Calculated properties

crystal & space group & case & functional & result & expt. \\
\hline
orthorhombic MgTaZr$_{2}$ & Cmmm & - & r2SCAN+SOC & electronic density of states near the Fermi level (within about 0.2 eV) 0.900 states/eV per atom; ⟨v$_{F}$⟩ 2.816 10⁵ m/s & - \\
rhombohedral BSi & R3m & - & HSE06 & electronic density of states near the Fermi level (within about 0.2 eV) 0.193 states/eV per atom; ⟨v$_{F}$⟩ 14.28 10⁵ m/s & - \\
V6N & P-31m & - & SCAN & electronic density of states near the Fermi level (within about 0.2 eV) 1.262 states/eV per atom & - \\
orthorhombic MoSiTi & Ima2 & - & LDA (VWN) & electronic density of states near the Fermi level (within about 0.2 eV) 0.709 states/eV per atom & - \\
cubic HSnZr$_{3}$ & Pm-3m & keeping the Ti$_{3}$SnH lattice & PBEsol+SOC & electronic density of states near the Fermi level (within about 0.2 eV) 0.952 states/eV per atom & - \\
cubic Ag$_{3}$Ga & Pm-3m & - & r2SCAN & electronic density of states near the Fermi level (within about 0.2 eV) 0.310 states/eV per atom; ⟨v$_{F}$⟩ 11.61 10⁵ m/s; ħω_p (directional average) 8.403 eV; directionally averaged resistivity–mean free path product 8.664 10⁻¹⁶ Ω m² & - \\
orthorhombic CoLaSr & Cmcm & - & vdW-DF & electronic density of states near the Fermi level (within about 0.2 eV) 1.117 states/eV per atom & - \\
tetragonal Mg$_{2}$ZnZr$_{2}$ & I4/mmm & - & optB86b-vdW & electronic density of states near the Fermi level (within about 0.2 eV) 0.711 states/eV per atom & - \\
RuB & P-6m2 & +3.6% biaxial strain in the (11-20) plane & GW (G0W0 from PBE) & electronic density of states near the Fermi level (within about 0.2 eV) 0.274 states/eV per atom; ⟨v$_{F}$⟩ 6.700 10⁵ m/s & - \\
trigonal CCuNb$_{2}$S$_{2}$ & P3m1 & -1.5% (11-20) biaxial strain, out-of-plane dimension fixed & r2SCAN+SOC & electronic density of states near the Fermi level (within about 0.2 eV) 0.240 states/eV per atom; energy relative to the unstrained structure 8.669 meV per atom; average in-plane normal stress (+ tensile, − compressive) -6.550 GPa & - \\
MnGaSi & I4/mmm & - & PBEsol+SOC & electronic density of states near the Fermi level (within about 0.2 eV) 0.627 states/eV per atom & - \\
Heusler AlCo$_{2}$Nb & - & - & LDA & electronic density of states near the Fermi level (within about 0.2 eV) 0.689 states/eV per atom; ⟨v$_{F}$⟩ 2.300 10⁵ m/s; spin polarisation near the Fermi level 3.80 %; maximum spin magnetic moment on a single atom 0.885 Bohr magnetons & ordered moment 0.67 μB (for Co) \\
orthorhombic AuMg$_{3}$Rh$_{2}$ & Cmmm & keeping the Mg$_{3}$Rh$_{2}$Ni lattice & HSE06 & electronic density of states near the Fermi level (within about 0.2 eV) 0.167 states/eV per atom & - \\
tetragonal GaSiSrZn$_{2}$ & I4mm & uniaxial strain ε = +0.8% along [100] & PBEsol & electronic density of states near the Fermi level (within about 0.2 eV) 0.243 states/eV per atom; energy relative to the unstrained structure 0.362 meV per atom; tension-positive uniaxial stress 0.825 GPa & - \\
rhombohedral AsSeSn$_{2}$ & R-3m & - & r2SCAN & electronic density of states near the Fermi level (within about 0.2 eV) 0.510 states/eV per atom; ⟨v$_{F}$⟩ 6.989 10⁵ m/s; ħω_p (directional average) 6.047 eV; intraband plasma frequency ω$_{p}$ (E ∥ ab) 6.208 eV; unscreened plasma frequency along c 5.711 eV; directionally averaged resistivity–mean free path product 11.59 10⁻¹⁶ Ω m² & - \\
CuAl2-type iron digermanide & - & +2.4% (110) biaxial strain & OFR2 & electronic density of states near the Fermi level (within about 0.2 eV) 0.444 states/eV per atom; spin polarisation near the Fermi level -3.36 %; maximum spin magnetic moment on a single atom 1.652 Bohr magnetons & unstrained FeGe2 (I4/mcm): ordered moment 1 μB (for Fe, 4.2 K, approximate) \\